First-principles data

When wurtzite magnesium telluride (+4.5% biaxial strain in the (10-10) plane) is calculated with RPBE, the V/N is 37.3 Å³/atom. Experimentally, unstrained MgTe (P63mc) has a volume of 32.42 Å³/atom (diffraction).
When diamond cubic silicon [Fd-3m, cubic] is calculated with PBEsol, the V/N is 20.1 Å³/atom. Experimentally, it has a volume of 20.02 Å³/atom (diffraction).
When the Pd-Cu-Ag compound Pd2CuAg [C2/m, monoclinic] is calculated with PBE, the lowest optical phonon frequency at Γ (imaginary shown as negative) is 87.21 1/cm.
When Li3In [Fm-3m] (+3% uniaxial strain along [110]) is calculated with PBE, the calculated band gap is 0.00 eV.
When InGaAlAs3 [P3m1] is calculated with optB88-vdW, the single-crystal elastic constant C44 is 29.08 GPa, the Poisson's ratio ν_H in the Hill approximation is 0.258, the empirically estimated Vickers hardness is 4.925 GPa, the polycrystalline longitudinal sound velocity is 4.624 km/s, the polycrystalline transverse sound velocity is 2.640 km/s and the θ_D from elastic constants is 295.6 K.
We ran PBEsol on Pt2Mo-type VNi2 [Immm] (-1.5% biaxial strain in the (010) plane) and found that its density of states within about 0.2 eV of the Fermi energy is 0.829 states/eV per atom, its avg. Fermi velocity v_F is 3.678 10⁵ m/s, its strain energy is 3.631 meV atom⁻¹ and its direction-averaged in-plane stress σ_ip (positive for tension) is -3.594 GPa.
We ran PBE on Zn2PI [Cm] and found that its ρ is 5.204 g/cm^3, its average nearest-neighbor distance is 2.543 Å, its lattice parameter a is 6.829 Å, its b is 3.903 Å, its unit-cell parameter c is 6.918 Å and its β (conventional cell) is 92.82 degrees.
When alpha-pentatantalum trisilicide [I4/mcm, tetragonal] is calculated with PBE, the lattice parameter a is 6.554 Å, the unit-cell parameter c is 11.93 Å, the ρ is 12.81 g/cm^3, the average nearest-neighbor distance is 2.571 Å, the minimum first-shell distance around Ta is 2.570 Å and the maximum distance from Ta to its first-shell neighbors is 3.214 Å. As measured, Ta5Si3 (I4/mcm) has a = 6.516, c = 11.873 Å (experimental value quoted from Jiang and Junru 1988) and a density of 13.06 g/cm³ (given as specific gravity).
We ran PBEsol on tungsten rhenium boride (WRe3B8) [Imm2, orthorhombic] (+1.2% biaxial strain in the (001) plane) and found that its V/N is 9.3 Å³/atom.
We ran SCAN on the Zr-Cu-Ag compound ZrCu2Ag [Fm-3m, cubic] and found that its density of states within about 0.2 eV of the Fermi energy is 0.655 states/eV per atom and its avg. Fermi velocity v_F is 4.404 10⁵ m/s.
When TiOHCl [Pmm2, orthorhombic] (+1.6% biaxial strain in the (001) plane, other dimensions held) is calculated with PBE, the net spin moment is 0.32 μB/atom.
When strontium tin lead oxide (Sr6SnPbO2) [Fm-3m, cubic] is calculated with WC, the calculated band gap is 0.00 eV.
We ran r²SCAN on ZrSi2N4 [Pm] (-3.6% uniaxial strain along [010], other dimensions held) (remark: doubtful) and found that its m_h* (harmonic average over directions) is 1.328 mₑ.
When B2NP [Cm] (-1.5% biaxial strain in the (001) plane) is calculated with PBEsol, the m_h* (harmonic average over directions) is 0.382 mₑ, the strain energy is 6.719 meV atom⁻¹ and the direction-averaged in-plane stress σ_ip (positive for tension) is -8.283 GPa.
When AlSb [F-43m] is calculated with PBEsol, the ε_s is 13.3. Experimentally, AlSb (F-43m) has a static permittivity of 11.22 (298 K).
We ran PBEsol on the Fe-Co-Ni compound FeCo3Ni [Cm, monoclinic] and found that its calculated band gap is 0.00 eV.
We ran GFN1-xTB (tight binding) on ordered ZrS0.5Se1.5 [P3m1, trigonal] (remark: doubtful: it relaxed to a cell whose proportions differ from the given one's by over 8%) and found that its lowest optical phonon frequency at Γ (imaginary shown as negative) is 17.10 1/cm.
We ran rigid-ion Morse (force field) on ordered Ge0.5Si0.5O2 [P321, trigonal] (+2% biaxial strain in the (0001) plane) and found that its strain energy is 6.019 meV atom⁻¹ and its direction-averaged in-plane stress σ_ip (positive for tension) is 2.520 GPa.
We ran TPSS on fcc Fe [Fm-3m] (remark: not the ground state) and found that its net spin moment is 2.52 μB/atom. Measurements on Fe (fcc, Fm-3m) find a saturation moment per atom of 2.5 μB (film, metastable fcc, epitaxial, high-spin, lattice constant 3.65 A).
When B2 MgAg [Pm-3m, cubic] (+3% biaxial strain in the (001) plane, other dimensions held) is calculated with EAM (force field), the lowest optical phonon frequency at Γ (imaginary shown as negative) is 203.7 1/cm.
When barium lithium scandium oxide (Ba2LiScO4) [P4/mmm, tetragonal] is calculated with PBEsol, the lattice parameter a is 4.109 Å, the unit-cell parameter c is 8.001 Å, the ρ is 4.801 g/cm^3, the average nearest-neighbor distance is 2.120 Å, the minimum first-shell distance around O is 1.771 Å and the maximum distance from O to its first-shell neighbors is 2.054 Å.
We ran r²SCAN on ordered PbZr0.5Ti0.5O3 [Pmm2, orthorhombic] (+1% biaxial strain in the (001) plane, other dimensions held) (remark: doubtful) and found that its CBM effective mass is 1.19 mₑ.
When Mn2SbVO6 [P-1] is calculated with PBE+U, the V/N is 14.3 Å³/atom.
We ran r²SCAN on NaLaSn2O6 [I-42m] and found that its CBM effective mass is 0.33 mₑ.